VZrTbO<sub>6</sub> (space group #2) | r²SCAN | density: 6.16 g/cm³ | energy above competing phases: 32 meV/atom
FeBr<sub>3</sub> (space group #167) | r2SCAN+U+rVV10 | largest altermagnetic splitting: 0.22 eV | mean altermagnetic splitting: 0.035 eV | lead of the best altermagnetic order over the best other: 33.2 meV per magnetic atom
HfAu<sub>2</sub>O<sub>5</sub> (space group #14) | PET-MAD, harmonic, on a structure that the potential relaxed and DFT didn't | lowest optical phonon at Γ (negative if imaginary) by a learned potential: 17 cm⁻¹ | highest phonon at Γ without the LO shift by a learned potential: 715 cm⁻¹ | lowest phonon among the waves that double the cell (negative if imaginary) by a learned potential: 9 cm⁻¹ | most imaginary phonon (negative, or 0 if there is none) by a learned potential: 0 cm⁻¹ | top of the phonon spectrum by a learned potential: 749 cm⁻¹ | mean phonon frequency by a learned potential: 355 cm⁻¹
cryolite-type FeNa<sub>3</sub>F<sub>6</sub> | r²SCAN | volume: 12.3 Å³/atom; vs measured: FeNa3F6 (P21): volume 12.60 Å³/atom (diffraction)
CoMgS<sub>2</sub> (space group #194) | r2SCAN+rVV10 | volume: 16.5 Å³/atom
GaNi<sub>3</sub>As<sub>3</sub> (space group #31) | r2SCAN+rVV10 | density: 7.52 g/cm³ | energy above competing phases: 81 meV/atom | cohesive energy: 4.12 eV/atom | states at Fermi level: 0.29 per eV per atom
Ba<sub>2</sub>GeSiP<sub>4</sub> (space group #15) | r²SCAN | energy of formation: -0.82 eV/atom
AlHf<sub>6</sub>P<sub>2</sub> (space group #15) | r2SCAN+rVV10 | density: 11.73 g/cm³ | energy above competing phases: -30 meV/atom | cohesive energy: 6.57 eV/atom | states at Fermi level: 0.24 per eV per atom
MgZn2Se3 (space group Imm2), (132) surface | r²SCAN | surface energy: 0.46 J/m2
GaMoB (space group #63) | r²SCAN | volume: 11.6 Å³/atom
InAuHg<sub>2</sub>Te<sub>4</sub>(0 0 1) (space group #121) | r2SCAN+rVV10 | ionization energy: 4.95 eV
SnKSb (space group #186) | HSE06 with spin-orbit coupling | excess of the least direct gap over the band gap by HSE06 with spin-orbit coupling: 0.06 eV | narrowing of HSE06's band gap by spin-orbit coupling: 0.14 eV
CuZr<sub>2</sub>Si (space group #26) | r²SCAN | density: 6.36 g/cm³ | energy above competing phases: 47 meV/atom | cohesive energy: 5.59 eV/atom | states at Fermi level: 0.78 per eV per atom
Ir<sub>2</sub>NiO<sub>5</sub> (space group #9) | r2SCAN+U | density: 10.13 g/cm³ | energy above competing phases: 143 meV/atom
SnBiLaS<sub>5</sub> (space group #26) | r2SCAN+rVV10 | density: 5.78 g/cm³ | energy above competing phases: 32 meV/atom | cohesive energy: 4.32 eV/atom
Al<sub>2</sub>Ni<sub>5</sub>Ca<sub>12</sub>LiO<sub>24</sub> (space group #155) | r²SCAN (remark: the magnetic order is undecided) | largest atomic moment: 1.76 μB | magnetisation: 0.12 T | size of the spin polarisation at Fermi level: 100 % | lead of parallel spins over the best other order: 1 meV per magnetic atom